Simulation summary

We ran r²SCAN on a (110) slab of MnFe₄Ni₅ in P4/m (thickness t = 7.8 Å) and found that its calculated band gap is 0.0 eV.

When a (100) slab of Fe₅B₂ in Cmmm (thickness t = 4.3 Å) is calculated with HSE, the calculated band gap is 0.0 eV.

When a (001) slab of TbNiAl₂ in Cmcm (thickness t = 3.4 Å) is calculated with HSE, the calculated band gap is 0.0 eV.

We ran HSE on a (110) slab of Ge₅Te₆ in C2/m (thickness t = 11.6 Å) (remark: doubtful: the cells may differ in a second way, such as a distortion that only some of them made, so their differences needn't come from the stated change) and found that its calculated band gap is 0.5 eV.

When the (100) surface of PtTe5 in P2/m (10.2 Å film) is calculated with HISS, the calculated band gap is 0.0 eV.

We ran HSE on a (101̄0) slab of IrRh₂CoAl₄ in R3̄m (thickness t = 3.6 Å) and found that its calculated band gap is 0.0 eV.

We ran LDA on ScGaAl in Pnma and found that its calculated band gap is 0.0 eV.

We ran HSE on Cs4Rb4TeSe3 in I4mm and found that its calculated band gap is 2.6 eV.

When a (100) slab of BeCdSe₂ in Pna2₁ (thickness t = 10.1 Å) is calculated with GGA-PBEsol, the calculated band gap is 2.0 eV.

When a (101) slab of MgIn₂Se₄ in I4̄2m (thickness t = 20.7 Å) is calculated with r²SCAN+SOC, the calculated band gap is 1.3 eV.

When a (100) slab of ordered CdS₀.₈Te₀.₂ in I4̄m2 (thickness t = 4.2 Å) is calculated with GGA-PBEsol, the calculated band gap is 1.5 eV. In the lab, CdS0.8Te0.2 (alloy, wurtzite, P63mc) shows an optical gap of 2.0 eV (film, direct allowed transition, optical transmission).

We ran HSE on Pt₂CuIn₄ in R3̄m and found that its calculated band gap is 0.0 eV.

When TiMo3 in Cmmm is calculated with BEEF-vdW, the calculated band gap is 0.0 eV.

When a (010) slab of Ca₂CuGe₂ in C2/m (thickness t = 6.5 Å) is calculated with LDA, the calculated band gap is 0.0 eV.

We ran HSE on Mg₂Cd₂HgSeTe₄ in Cm and found that its calculated band gap is 1.6 eV.

When a slab model of the (101̄1) surface of Mg₈Ag₆Sn (~13 Å thick, indexed on the ordered crystal's axes) is calculated with HSE12s, the calculated band gap is 0.0 eV.

When Bi₃SeS₃ in P2₁/m is calculated with HSE, the calculated band gap is 0.0 eV.

When MgGeN₂ in I4̄2d is calculated with HSE, the calculated band gap is 4.0 eV. In experiments on MgGeN2 (Pna21), the band gap is 4.28 eV (film, optical transmittance).

When a (010) slab of Ti₂Te₃ in C2/m (thickness t = 3.7 Å) is calculated with TM, the calculated band gap is 0.2 eV.

We ran optB88-vdW on the (11-20) surface of NbTi2SiC4 in P3m1 (6.5 Å film) and found that its calculated band gap is 0.0 eV.

When Hf4AuZnN2 in P-6m2 is calculated with HSE, the calculated band gap is 0.0 eV.

We ran HSE on the (11-20) surface of B5SbAs4 in R3m (5.2 Å film) and found that its calculated band gap is 0.0 eV.

We ran HSE on a (100) slab of ScFe₄As₂ in P4₂/mnm (thickness t = 3.5 Å) and found that its calculated band gap is 0.0 eV.

When a (100) slab of CuZn₂Al in Pmmn (thickness t = 6.4 Å) is calculated with HSE, the calculated band gap is 0.0 eV.

When a (001) slab of CsBH₄ in F4̄3m (thickness t = 3.6 Å) is calculated with r²SCAN+D3(BJ), the calculated band gap is 6.0 eV.

When PrZnSbO in P4/nmm is calculated with HSE, the calculated band gap is 0.8 eV.

We ran HSE12s on a (010) slab of Ga₂SSe₂ in Cm (thickness t = 11.3 Å) and found that its calculated band gap is 2.8 eV.

We ran DD-RSH-CAM on Sn2SiGeN4 in Cm and found that its calculated band gap is 1.4 eV.

When a (101) slab of Ge₂Si in I4₁/amd (3.9 Å slab, dangling bonds saturated with H) is calculated with HSE06@PBE, the calculated band gap is 2.7 eV.

When CdGeTeO₆ in P312 is calculated with HSE, the calculated band gap is 3.9 eV.

We ran r²SCAN+rVV10 on a (0001) slab of Mg₃Zr₄ in P6₃/m (thickness t = 12.4 Å) and found that its calculated band gap is 0.0 eV.

When a slab model of the (001) surface of Sr₂NF (approx. thickness 13 Å, Br instead of the outermost F) is calculated with HISS+SOC, the calculated band gap is 2.5 eV.